Simulation summary

According to PBE, zinc-blende cadmium telluride [F-43m] has a calculated minimum direct band gap of 0.581 eV. In experiments on it, the band gap is 1.5 eV (zinc blende).
According to PBE, ordered Ga0.5Al0.5N [Pmn21] has a calculated minimum direct band gap of 2.928 eV.
According to PBEsol+D3(BJ), tetragonal germania (+1% isotropic strain within the (100) plane) has a calculated minimum direct band gap of 1.481 eV. In experiments on unstrained GeO2 (rutile, P42/mnm), the band gap is 4.68 eV (10 K, optical absorption).
At the r²SCANh level, LuInO3 [R32] (at the lattice parameters of GaLuO3) shows a calculated minimum direct band gap of 4.424 eV.
According to HSE06@PBE, scheelite zirconium germanate (under uniaxial strain of +2.25% in the [001] direction, other dimensions fixed) has a calculated minimum direct band gap of 6.084 eV.
At the PW91 level, AlInO3 [Cm] (-1.5% uniaxial strain parallel to [001]) shows a calculated minimum direct band gap of 1.655 eV.
At the GLLB-SC level, SnZrSe4 [I-4] shows a calculated minimum direct band gap of 2.173 eV.
According to PBEsol, 2H-silicon carbide (wurtzite-type initial configuration) has a calculated minimum direct band gap of 3.848 eV. As measured, SiC (3C, F-43m) has a smallest direct gap of 6.0 eV (298 K).
At the PBE+D3(BJ) level, γ-cuprous bromide [F-43m] shows a calculated minimum direct band gap of 0.961 eV. Experiment gives it a band gap of 3.07 eV (zinc blende, 0 K, direct).
According to vdW-DF-C09, fluorite CdF2 [Fm-3m] (-4.5% uniaxial strain along [110]) has a calculated minimum direct band gap of 3.342 eV. In experiments on unstrained CdF2 (Fm-3m), the smallest direct gap is 8.7 eV.
According to GW (G0W0@PBEsol), ordered Al0.5In0.5N [R-3m] (under uniaxial strain of +2.25% in the [0001] direction, other dimensions fixed) has a calculated minimum direct band gap of 3.187 eV. Experimentally, Al0.5In0.5N (alloy, wurtzite, P63mc) has an optical gap of 2.56 eV (film, sputtered on sapphire, degenerate n-type 10^20-10^21 cm-3, Burstein-Moss shifted).
At the PBEsol level, cubic perovskite magnesium metatitanate shows a calculated minimum direct band gap of 2.277 eV. In the lab, MgTiO3 (geikielite, R-3) shows a band gap of 3.7 eV.
At the PBE level, Pb2SeTe [R-3m] shows a calculated minimum direct band gap of 0.392 eV. Experimentally, PbSe0.5Te0.5 (alloy, Fm-3m) has a band gap of 0.3 eV (300 K, optical gap).
According to PBEsol, ordered Cs0.5Rb0.5I [P-3m1] has a calculated minimum direct band gap of 3.777 eV.
At the GFN1-xTB (tight binding) level, ordered Sn0.0625Si0.4375Ge0.5 [Pm] (+1% isotropic strain within the (100) plane) shows a calculated minimum direct band gap of 0.204 eV.
According to PBE0, ordered Sn0.5Ge0.25Si0.25O2 [Pmmm] (strained +3% in shear between [010] and [100]) has a calculated minimum direct band gap of 3.686 eV.